{"compound": "trigonal PbZnTe₂", "space_group": "P3m1, no. 156", "method": "HISS+SOC", "calculated smallest direct gap [eV]": 0.570, "hole mass (harmonic mean over directions) [m_e]": 0.177}
{"compound": "(0 0 1)-oriented cubic IrAsTe surface", "space_group": "P2₁3, no. 198", "system": "6.2 Å slab", "method": "r2SCAN+rVV10", "calculated smallest direct gap [eV]": 0.536}
{"compound": "orthorhombic digallium pentatelluride", "space_group": "Cmc2₁, no. 36", "system": "isolated sheet, 1 layer thick", "method": "HSE12s", "calculated smallest direct gap [eV]": 1.617, "experiment": "Ga2Te5 (I4/m): smallest direct gap 1.36 eV (film, optical absorption corrected for scattering)"}
{"compound": "(0 1 0)-oriented orthorhombic Cd₃S₂Te surface", "space_group": "Fdd2, no. 43", "system": "6.4 Å slab", "method": "HISS+SOC", "calculated smallest direct gap [eV]": 2.892}
{"compound": "orthorhombic perovskite calcium titanium oxide", "method": "PBEsol", "calculated smallest direct gap [eV]": 2.401, "experiment": "smallest direct gap 3.5 eV (orthorhombic perovskite, Gamma-Gamma, approximate)"}
{"compound": "(1 0 1)-oriented scheelite-type yttrium orthovanadate surface", "system": "9.1 Å slab", "method": "HSE06", "calculated smallest direct gap [eV]": 4.836, "experiment": "bulk YVO4 (I41/amd): band gap 3.7 eV (phosphor host, Eu activated)"}
{"compound": "(0 1 0)-oriented orthorhombic HfSiC₂ surface", "space_group": "Pmc2₁, no. 26", "system": "6.2 Å slab", "method": "evGW0@r2SCAN", "calculated smallest direct gap [eV]": 1.808}
{"compound": "(0 1 0)-oriented orthorhombic CsK₂Cl₃ surface", "space_group": "Immm, no. 71", "system": "6.6 Å slab", "method": "HSE12", "calculated smallest direct gap [eV]": 6.301}